DFT results

rock salt calcium selenide (Fm-3m, No. 225) / PBE0@PBE / calculated smallest direct gap: 4.831 eV [observed: smallest direct gap = 4.9 eV]
rhombohedral TiSiC2 (R3m, No. 160) / r2SCAN / effective mass of electrons: 0.74 mₑ
alpha-calcium fluoride, P = 10 GPa / LDA / effective mass of electrons: 0.55 mₑ
YPtAs (F-43m) / PBEsol / Hill-averaged shear modulus GH: 37.71 GPa / isotropic Young's modulus in the Voigt–Reuss–Hill (VRH) scheme: 101.8 GPa / C11: 163.0 GPa / C12: 88.83 GPa / C44: 38.13 GPa / ν_VRH: 0.350
tetragonal La2PSe (P4/mmm, No. 123) / PET-OMAD-S (machine-learned potential) / transverse acoustic velocity vT in polycrystalline form: 1.943 km s⁻¹ / θD from the mean sound velocity: 216.4 K
CsAu (Pm-3m), at 3 GPa / LDA+SOC / calculated smallest direct gap: 0.198 eV
trigonal YScInN3 (P3m1, No. 156) / PBEsol / C33: 344.2 GPa / C44: 88.25 GPa / ν_VRH: 0.261 / polycrystalline longitudinal sound velocity: 7.145 km s⁻¹ / transverse acoustic velocity vT in polycrystalline form: 4.062 km s⁻¹ / θD from the mean sound velocity: 577.3 K
TaVCN (P-6m2) / WC / E_form: -0.75 eV per atom
tetragonal GaAl2As2Sb (I-4m2, No. 119) / LDA (remark: doubtful) / effective mass of electrons: 0.08 mₑ
orthorhombic WTiCSi (Pmm2, No. 25) / revTPSS / N(E) within ~0.2 eV of EF: 0.723 states/eV per atom / average vF: 2.643 10⁵ m/s
cubic perovskite CsHgF3 (Pm-3m), at 2.5 GPa / r2SCAN / effective mass of electrons: 0.35 mₑ
rock salt strontium sulfide (Fm-3m, No. 225) / PBEsol / lattice parameter a: 5.976 angstrom / mass density: 3.724 g cm⁻³ / average distance from each atom to its closest neighbor: 2.988 angstrom / minimum first-shell distance around Sr: 2.988 angstrom / first-shell Sr bond distance (max.): 2.988 angstrom [observed: a = 6.02 Å (298 K), density = 3.643 g/cm³]
half-Heusler ScAuSn (F-43m, No. 216) / optB88-vdW / average volume per atom: 23.1 Å³ per atom [observed: volume = 22.04 Å³/atom (diffraction)]
YGaN2 (P-4m2), at 7.5 GPa / HSE06 / calculated bandgap: 1.60 eV
vacancy-ordered double perovskite cesium hexachlorostannate (Fm-3m, No. 225) / r2SCAN / average volume per atom: 31.8 Å³ per atom [observed: volume = 30.97 Å³/atom (diffraction)]
cubic rubidium sulfide, +1.6% biaxial strain parallel to (001), zero out-of-plane strain / PBE (remark: doubtful) / direction-averaged hole mass mh (harmonic mean): 3.024 mₑ
w-boron nitride (P63mc, No. 186) / HSE06@PBE / calculated smallest direct gap: 9.989 eV [observed: BN (hexagonal (layered), P63/mmc): smallest direct gap = 6.42 eV (film, 300 K, photocurrent excitation spectroscopy)]
hexagonal lanthanum scandate (LaScO3) (P-6m2, No. 187) / rev-vdW-DF2 / average volume per atom: 18.6 Å³ per atom [observed: LaScO3 (Pnma): volume = 13.31 Å³/atom (diffraction)]
tetragonal CaPd2Si2 (I4/mmm, No. 139), using the CaNi2Si2 cell parameters / LDA / N(E) within ~0.2 eV of EF: 0.527 states/eV per atom
cubic AuGa2 (Fm-3m, No. 225) / WC / average volume per atom: 19.3 Å³ per atom [observed: volume = 18.57 Å³/atom (diffraction)]
Rb2PtC2 (P-3m1) / PBEsol / lowest zone-center optical phonon frequency (negative if imaginary): 36.80 1/cm / lattice thermal conductivity (κxx + κyy + κzz)/3 at room temperature: 7.163 W/mK / κL perpendicular to c at room temperature: 1.475 W/mK / lattice contribution to the c-axis thermal conductivity at room temperature: 18.54 W/mK / isotropic average of the lattice thermal conductivity tensor at room temperature in the absence of isotopic disorder: 7.225 W/mK
tetragonal MoTaW2 (P4/mmm, No. 123) / EAM (force field) / lowest zone-center optical phonon frequency (negative if imaginary): 125.3 1/cm
marcasite-type iron diselenide (Pnnm, No. 58), P = 4 GPa / PBEsol / calculated bandgap: 0.34 eV [observed: FeSe2 (orthorhombic, Pnnm) at ambient pressure: band gap = 1.0 eV]
rhombohedral GaAlSb2 (R-3m, No. 166) / PBEsol / C13: 61.07 GPa / C33: 76.10 GPa / C44: 33.98 GPa / ν_VRH: 0.373 / polycrystalline longitudinal sound velocity: 3.819 km s⁻¹ / transverse acoustic velocity vT in polycrystalline form: 1.718 km s⁻¹
anatase-type tin dioxide / PBEsol (remark: without LO-TO splitting) / ω_max(Γ): 724 1/cm [observed: SnO2 (rutile, P42/mnm): highest zone-centre phonon = 779.5 cm⁻¹ (powder, 80 K, Raman spectroscopy)]
tetragonal VZrCSi (P4/mmm, No. 123), using the HfZrCSi cell parameters / PBEsol / average distance from each atom to its closest neighbor: 2.496 angstrom / ⟨d⟩ from the V site to its 6 NNs: 2.501 angstrom
CaAlSiH (P3m1), -3% biaxial strain in the (0001) plane / PBEsol / lattice parameter a: 3.998 angstrom / c-axis lattice parameter: 4.682 angstrom / mass density: 2.464 g cm⁻³ / average distance from each atom to its closest neighbor: 2.054 angstrom / minimum first-shell distance around Al: 1.752 angstrom / first-shell Al bond distance (max.): 1.752 angstrom [observed: unstrained CaAlSiH (P3m1): a = 4.133, c = 4.761 Å (powder)]
trigonal AgCuIn3 (P3m1, No. 156) / PBEsol / N(E) within ~0.2 eV of EF: 0.360 states/eV per atom / isotropically averaged Drude plasma energy: 7.250 eV / intraband plasma energy for polarisation parallel to the basal plane: 7.180 eV / c-axis Drude plasma frequency: 7.389 eV / mean ρ0 × λ over crystal directions: 10.71 10⁻¹⁶ Ω m² / in-plane ρλ product: 11.11 10⁻¹⁶ Ω m²
C15 CaPd2 (Fd-3m) / PET-OMAD-S (machine-learned potential) / average volume per atom: 18.3 Å³ per atom
D022 NbAl3 (I4/mmm) / WC / N(E) within ~0.2 eV of EF: 0.132 states/eV per atom
Ag3Rh (Pm-3m) / PBE / N(E) within ~0.4 eV of EF: 0.790 states/eV per atom / mixing energy relative to Rh and Ag in the Fm-3m structure: 219.5 meV atom⁻¹
wurtzite ZnS (P63mc), -2% biaxial strain in the (0001) plane / PBEsol / (0001) out-of-plane strain: 1.361 %